Computed values

Calculations on a sheet of HfSiTe (+2% biaxial strain in its plane) with DFT-r2SCAN (remark: without LO-TO splitting) yield a highest optical phonon frequency at Γ of 327 1/cm.

With PET-OMAD-S (machine-learned potential), we obtain for cubic Ga4C (P-43m, cubic) (at 2 GPa) an atomic volume of 15.1 Å³ per atom.

Calculations on monoclinic Mn3LiNaO6 (C2, monoclinic) with CHGNet 0.3.0 (machine-learned potential) (remark: without LO-TO splitting) yield a highest optical phonon frequency at Γ of 525 1/cm.

Calculations on monoclinic MnCu2SiO4 (Pc, monoclinic) with PBE+U yield an atomic volume of 12.8 Å³ per atom.

With SevenNet-l3i5 (machine-learned potential), we obtain for cubic TiZrBa2O6 (Fm-3m, cubic) (at 20 GPa) an atomic volume of 12.8 Å³ per atom.

Calculations on orthorhombic AlMn2Y2Sb (Amm2, orthorhombic) with DFT-PBEsol yield a total magnetic moment per atom of 0.91 Bohr magnetons per atom.

With PET-MAD-S 1.6+D3(BJ) (machine-learned potential), we obtain for hexagonal GaP (P6_3mc, hexagonal) (lattice fixed to that of InP) (remark: without LO-TO splitting) a highest optical phonon frequency at Γ of 286 1/cm. Experimentally, unstrained GaP (zincblende, F-43m) has a highest zone-centre phonon of 365 cm⁻¹ (quoted experimental phonon frequency).

Calculations on orthorhombic Co2MoB4 (Immm, orthorhombic) (biaxially strained by -1.5% in the (010) plane) with PET-MAD-S 1.6 (machine-learned potential) yield an atomic volume of 7.9 Å³ per atom. When unstrained Co2MoB4 (Immm) is measured, the volume is 8.34 Å³/atom (diffraction).

With DFT-PBEsol, we obtain for hexagonal MoTa5N6 (P-6m2, hexagonal) an atomic volume of 10.5 Å³ per atom.

With DFT-PBEsol, we obtain for trigonal Zn2CdMgO4 (P3m1, trigonal) (biaxially strained by -1.5% in the (0001) plane) a calculated energy band gap of 0.35 eV.

With DFT-PBE, we obtain for rhombohedral Sn2GeSi4 (R3m, rhombohedral) a unit cell dimension a of 4.102 angstrom, a lattice constant c of 71.73 angstrom, a density of 4.026 g/cm³, an average nearest-neighbor distance of 2.475 angstrom, a minimum distance from Sn to its nearest neighbors of 2.558 angstrom and a longest Sn–X distance (X = first-shell neighbor) of 2.754 angstrom.

With SevenNet-0 (machine-learned potential), we obtain for cubic NbTiCl6 (Fm-3m, cubic) a lowest zone-centre optic mode frequency (negative when imaginary) of -68.29 1/cm.

With DFT-PBE, we obtain for orthorhombic PtNa2O2 (Immm, orthorhombic) a lowest zone-centre optic mode frequency (negative when imaginary) of 120.6 1/cm, a one-third of the trace of the high-frequency dielectric tensor of 4.452 and a polarization-averaged long-wavelength refractive index of 2.110.

Calculations on hexagonal YTe (P6_3/mmc, hexagonal) with PET-OMAD-S (machine-learned potential) yield an atomic volume of 28.2 Å³ per atom. In the lab, YTe (Fm-3m) shows a volume of 28.30 Å³/atom (diffraction).

Calculations on orthorhombic TaSi (Cmmm, orthorhombic) with DFT-PBE yield a DOS within ~0.2 eV of E_F of 0.398 states/eV per atom, a ⟨v_F⟩ of 8.457 10⁵ m/s, a G_VRH of 88.67 GPa, an E_VRH of 228.2 GPa, a ν (Hill average) of 0.287 and a longitudinal acoustic velocity (polycrystalline average) of 5.210 km/s.

Calculations on monoclinic NbTi2Hf2N5 (Cm, monoclinic) with DFT-PBEsol yield a DOS within ~0.2 eV of E_F of 0.312 states/eV per atom.

Calculations on CuIn4AuSn4 (C2) (+0.75% biaxial strain in the (001) plane) with PET-OMat-S (machine-learned potential) yield an atomic volume of 25.3 Å³ per atom.

With HSE06@PBE, we obtain for 4H-SnS2 (P6_3mc, hexagonal) a calculated energy band gap of 1.90 eV. Experiment gives it a band gap of 2.22 eV (4-layer polytype, optical absorption).

Calculations on orthorhombic Ag2AuCo (Pmm2, orthorhombic) (non-spin-polarized) with DFT-PBEsol yield a unit cell dimension a of 2.742 angstrom, a lattice parameter b of 4.638 angstrom, a lattice constant c of 4.749 angstrom, a density of 12.97 g/cm³ and an average nearest-neighbor distance of 2.704 angstrom.

Calculations on cubic AlRhLi2 (F-43m, cubic) with vdW-DF yield a DOS within ~0.2 eV of E_F of 0.348 states/eV per atom and a ⟨v_F⟩ of 7.530 10⁵ m/s.

With rSCAN, we obtain for a sheet of C (+1.5% biaxial strain in its plane) an E_strained − E_unstrained of 15.21 meV per atom and an average in-plane stress σ_2D (+ tensile, − compressive) of 6.086 N/m.

With EAM (force field), we obtain for hexagonal Ni (P6_3/mmc, hexagonal) (remark: without LO-TO splitting) a highest optical phonon frequency at Γ of 316 1/cm.

Calculations on 413 MAX phase AlTi4N3 (biaxially strained by +3% in the (0001) plane) with PET-OMAD-S+D3(BJ) (machine-learned potential) yield an atomic volume of 11.1 Å³ per atom. When unstrained AlTi4N3 (P63/mmc) is measured, the volume is 11.33 Å³/atom (diffraction).

Calculations on L12 AgCu3 (+2% biaxial strain parallel to (001), zero out-of-plane strain) with DFT-r2SCAN (remark: without LO-TO splitting) yield a highest optical phonon frequency at Γ of 212 1/cm.

With revPBE, we obtain for FeNiCdZn (Pmm2) (+2.4% biaxial strain in the (001) plane) a DOS within ~0.2 eV of E_F of 0.672 states/eV per atom, a ⟨v_F⟩ of 3.213 10⁵ m/s, a spin polarization around the Fermi energy of -51.88 % and a largest local magnetic moment (spin contribution) of 2.807 μ_B.

Calculations on monoclinic Pt2SnTiS8 (C2/m, monoclinic) with PW91 yield a calculated energy band gap of 0.38 eV.

With DFT-PBEsol, we obtain for rhombohedral Sn2GeSiO6 (R3, rhombohedral) an atomic volume of 14.2 Å³ per atom.

Calculations on rhombohedral Ga2AsN3 (R3, rhombohedral) with PET-MAD-S 1.6 (machine-learned potential) yield an atomic volume of 12.5 Å³ per atom.

With DFT-PBE, we obtain for L21 Co2ZnGe a total magnetic moment per atom of 0.03 Bohr magnetons per atom.

Calculations on orthorhombic PbSi3C2Ge2 (Cmm2, orthorhombic) (under uniaxial strain of -2% in the [001] direction) with PET-MAD-S 1.6 (machine-learned potential) yield an E_strained − E_unstrained of 2.046 meV per atom and a uniaxial stress σ (positive in tension) of -2.023 GPa.

With DFT-PBE, we obtain for tetragonal TiHfPb2O6 (P4/mmm, tetragonal) a direction-averaged hole mass m_h (harmonic mean) of 0.434 m_0.

With DFT (LDA), we obtain for orthorhombic Al3AsSb2 (Imm2, orthorhombic) (biaxially strained by +1.6% in the (001) plane) a unit cell dimension a of 4.291 angstrom, a lattice parameter b of 12.86 angstrom, a lattice constant c of 5.856 angstrom, a density of 4.105 g/cm³, an average nearest-neighbor distance of 2.532 angstrom and a minimum distance from Sb to its nearest neighbors of 2.645 angstrom.